First-principles data

## Cl3 Cs1 K2 (Immm)
optPBE-vdW results
computed smallest direct gap: 4.837 eV

## Ge1 Mg1 O3 (Cm)
GGA-PBEsol results
average volume per atom: 10.8 Å3/atom
measured: Ge1 Mg1 O3 (C2/c): volume 10.88 Å³/atom (293 K, diffraction)

## P2 Pd1 Rh1 Sr1 (I-4m2)
HSE06 results
computed electronic band gap: 0.00 eV

## S2 Se4 Sn3 (C2/m)
r2SCAN+D3(BJ) results
remark: doubtful
hole effective mass mh* harmonically averaged over directions: 0.478 m_0

## Y2Sc3In3N8 (C2/m), P substituting for N (site 3 of 5), 1 in 16
r²SCAN results
lattice constant a: 10.52 Å
lattice constant b: 4.706 Å
length of lattice vector c: 9.601 Å
avg. dopant–NN distance (6 neighbors): 2.531 Å
per-atom volume change ΔV/V0: 4.037 %

## Fe1 Pt2 Ta1 (I4/mmm), (100) face, 3.8 Å thick film
GGA-PBEsol results
surface energy γ: 2.76 J m⁻²

## Co1 Nb1 Si1 (P4/nmm), (001) face, 12.3 Å thick film
HSE06 results
density of states N(E) averaged over approximately EF ± 0.2 eV: 0.293 states/eV per atom

## Ti2Sn3S8Se2 (P3m1), neutral Sn-on-Ti antisite (site 2 of 2), 45-atom cell
HSE06+D3(BJ) results
remark: doubtful
computed width of the largest electronic gap close to EF: 0.319 eV
computed HOMO-LUMO energy gap ΔEHL: 0.319 eV